tetragonal Sr$_{2}$NiMoO$_{6}$ was studied in DFT-r2SCAN, where its density ρ equals 5.84 g/cm^3 and its ΔE vs. competing phases equals -27 meV atom⁻¹. Within perturbation theory (r2SCAN), Ag$_{2}$Ga$_{2}$TeSe$_{3}$ (space group C2) (temperature: 600, bands: hse06, carriers: holes, doping: 19) is found to have a high-frequency dielectric constant used as input to AMSET of 8.3. Within r2SCAN+DMFT at 600 K with a fixed double counting, Sc$_{2}$Mn$_{3}$Fe (space group Cmcm) is found to have a T$_{vis}$ of a 10 nm metal film from DMFT of 21 %, a paramagnetic gap from the DMFT optics calculation of 0.0 eV, a DMFT optical spectral weight below 0.5 eV relative to band theory of 89 %, an α(5000 nm) from DMFT of 26.2 per μm, a DMFT reflectance at 5000 nm of 83 % and a share of incident solar energy absorbed by a flat surface in DMFT of 35.8 %. Within Boltzmann equation in r2SCAN+rVV10, MgZnTeS (space group R3m) is found to have a r2SCAN BTE coherent share of κ$_{lat}$ at 300 K of 0.59 %, a lattice thermal conductivity anisotropy ratio κ$_{max}$/κ$_{min}$ at 300 K (BTE, r2SCAN) of 1.52, a 300 K lattice thermal conductivity (LTC) in the lowest-κ direction from r2SCAN Boltzmann transport calculations of 11.49 W/mK, an average relative linewidth ⟨Γ/ω⟩ at 300 K from the r2SCAN phonon Boltzmann equation of 0.85 %, an isotropic average of the lattice thermal conductivity tensor at 300 K (Boltzmann transport, r2SCAN meta-GGA) of 15.48 W/mK and a mean phonon thermal conductivity κ$_{ph}$ at 300 K and 20 nm grain size calculated using r2SCAN with van der Waals corrections of 3.97 W/mK. Li$_{5}$PSe$_{4}$Cl$_{2}$ (space group Amm2) was studied in the Bethe-Salpeter equation for an X-ray absorption spectrum (on r2SCAN's bands), where its Bethe–Salpeter Cl 1s photoabsorption cross section at the lowest-energy peak equals 0.23 Mb. ZnAl$_{2}$GeN$_{4}$ (space group I$\bar{4}$2m) was studied in DFT-HSE06, where its average volume per atom equals 10.8 Å³ per atom. Si3As4 (space group P-43m) was studied in r2SCAN, static, by perturbation theory, where its static SHG d$_{max}$ (parallel polarizations) equals 213.48 pm/V and its powder average of the second-order non-linear coefficient d at zero frequency equals 156.25 pm/V. Within DFT-HSE06, Li$_{2}$Sn$_{2}$Se$_{3}$ (space group R$\bar{3}$m) is found to have a calculated minimum direct energy gap of 0.75 eV. Within DFT-r2SCAN, O3-NaScO$_{2}$ is found to have a density ρ of 3.56 g/cm^3, a ΔE vs. competing phases of -195 meV atom⁻¹ and a cohesive energy (E$_{coh}$) of 5.81 eV per atom. Hf$_{2}$Se$_{3}$ (space group Cc) was studied in r2SCAN+rVV10, where its net magnetic moment μ equals 0.00 μB/atom. Within DFT-r2SCAN, Na$_{3}$InF$_{6}$(010) surface (space group P2$_{1}$/c) is found to have a surface energy γ of 0.50 J/m^2. Within DFT (LDA), Pd$_{2}$HfIn (space group Fm$\bar{3}$m) is found to have a formation energy from the elements of -0.73 eV per atom. Lu2ZrO5 (space group C2/c) was studied in DFT-r2SCAN, where its highest Γ-point phonon frequency without LO–TO splitting equals 707 cm⁻¹, its phonon frequency ω of the strongest Raman-active mode with 120 < ω < 400 cm⁻¹ equals 394 cm⁻¹, its Raman scattering efficiency of the strongest peak in the 120–400 cm⁻¹ range equals 27.7 10⁻⁹ per cm and steradian, its integrated intensity of the strongest Raman peak between 120 and 400 cm⁻¹ relative to the whole spectrum equals 8 % and its Raman efficiency summed over all non-longitudinal modes between 120 and 400 cm⁻¹ equals 94.8 10⁻⁹ per cm and steradian. Within phonons alone in r2SCAN, at 300 K, CaCuCd$_{2}$ (space group Cmcm) is found to have a conduction-electron mean free path at 300 K calculated with r2SCAN plus any correction for spin-orbit interaction of 12.0 nm and a phonon contribution to the electrical resistivity at 300 K at the r2SCAN level, with any spin-orbit coupling (SOC) correction included of 14.33 μΩ·cm. Within DFT-r2SCAN, KMgBi (space group P4/nmm) is found to have an average volume per atom of 33.6 Å³ per atom. Within DFT-HSE06, MgInAlS$_{4}$ (space group P4$_{1}$22) (temperature: 300) is found to have a largest principal value of the lattice thermal conductivity tensor at 300 K (HSE06, phonon BTE) of 5.50 W/mK, an average lattice thermal conductivity without isotope scattering at 300 K from the Boltzmann transport equation using HSE06 of 5.41 W/mK, a relative weight of the four-phonon channel in the scattering of phonons that carry heat, from HSE06-based Boltzmann transport at 300 K of 6.2 %, a phonon mean-free-path at a normalised accumulated thermal conductivity of 0.5 at 300 K (Peierls–Boltzmann equation, HSE06) of 224.2 nm, an a-axis lattice thermal conductivity at 300 K (BTE, HSE06) of 5.34 W/mK and a κ$_{L}$ along b at 300 K (BTE, HSE06) of 5.34 W/mK. Within DFT-r2SCAN, MgTiPt$_{2}$ (space group P4/mmm) is found to have a bulk modulus K of 162 GPa. Within DFT-r2SCAN, Sm$_{5}$Ir$_{2}$Bi (space group I4/mcm) is found to have a density ρ of 10.24 g/cm^3, a ΔE vs. competing phases of 26 meV atom⁻¹ and a DOS at E$_{F}$ of 0.74 per eV per atom. Ba$_{4}$UN$_{4}$ (space group C2/m) was studied in r2SCAN, with independent particles, where its k$_{film}$(193 nm) equals 1.13 and its optical constant n of the film at a wavelength of 193 nm equals 1.75. Ca3 Fe1 Mg1 Na1 O14 Si4 (space group P1) was studied in DFT-r2SCAN, where its 1/α at 30.4 nm (TDDFT) equals 19.0 nm, its 1/α at 58.4 nm (TDDFT) equals 9.3 nm, its reflectance at a wavelength of 30.4 nm from time-dependent density functional theory equals 1.16 % and its reflectance at a wavelength of 58.4 nm from time-dependent density functional theory equals 7.4 %. Mg$_{2}$Tl (space group P$\bar{6}$2m) was studied in the bands' velocities (r2SCAN, with PBEsol's spin-orbit correction), where its intraband plasma energy at the r2SCAN level equals 4.91 eV. Within DFT-r2SCAN, MgZr$_{3}$C$_{2}$(0001) surface (space group P6$_{3}$/mmc) is found to have a surface energy γ of 1.21 J/m^2. Within r2SCAN+U, NiIn$_{2}$GeO$_{6}$(11$\bar{3}$) surface (space group P2$_{1}$/c) is found to have a surface energy γ of 1.36 J/m^2. alpha-NaVO$_{3}$ (space group C2/c) was studied in DFT-r2SCAN, where its shear modulus equals 21 GPa and its tensile modulus equals 52 GPa. La$_{6}$WO$_{12}$ (space group R$\bar{3}$) was studied in DFT-HSE06, where its formation energy from the elements equals -3.33 eV per atom. When La6WO12 (phase not stated) is measured, the formation enthalpy is -6412 kJ/mol. Cu$_{2}$CdGeSe$_{3}$S (space group Cm) was studied in DFT-r2SCAN, where its shear modulus equals 26 GPa and its tensile modulus equals 69 GPa. PtBe (space group Pm-3m) was studied in DFT-r2SCAN, where its density ρ equals 14.96 g/cm^3, its cohesive energy (E$_{coh}$) equals 5.50 eV per atom and its DOS at E$_{F}$ equals 0.406 per eV per atom. Within Boltzmann equation in r2SCAN+U, Li3Cr2VO6 (space group C2/m) is found to have a relative contribution of phonon coherences to the lattice thermal conductivity at 300 K (BTE, r2SCAN+U) of 5.32 % and a mean fractional linewidth ⟨Γ/ω⟩ at T = 300 K from the r2SCAN+U phonon Boltzmann equation of 2.01 %. MgNiGe$_{2}$O$_{6}$ (space group R3) was studied in r2SCAN+U, where its density ρ equals 5.57 g/cm^3 and its ΔE vs. competing phases equals 16 meV atom⁻¹. Rh$_{2}$In$_{2}$Sn (space group P$\bar{3}$m1) was studied in r2SCAN+rVV10, where its net magnetic moment μ equals 0.00 μB/atom. Within Boltzmann equation in r2SCAN, Mg2CdZnO4 (space group I-42m) is found to have a r2SCAN BTE coherent share of κ$_{lat}$ at 300 K of 1.15 %, a lattice thermal conductivity anisotropy ratio κ$_{max}$/κ$_{min}$ at 300 K (BTE, r2SCAN) of 1.76, a 300 K lattice thermal conductivity (LTC) in the lowest-κ direction from r2SCAN Boltzmann transport calculations of 14.47 W/mK, an average relative linewidth ⟨Γ/ω⟩ at 300 K from the r2SCAN phonon Boltzmann equation of 0.87 % and an average lattice thermal conductivity at 300 K (r2SCAN) of 21.79 W/mK. KInSe$_{2}$ (space group I$\bar{4}$2d) was studied in HSE06+D3, where its calculated bandgap equals 2.26 eV. In the lab, KInSe2 (C2/c) shows an optical gap of 2.71 eV (at an unstated temperature, from a Tauc plot of absorption, on a film).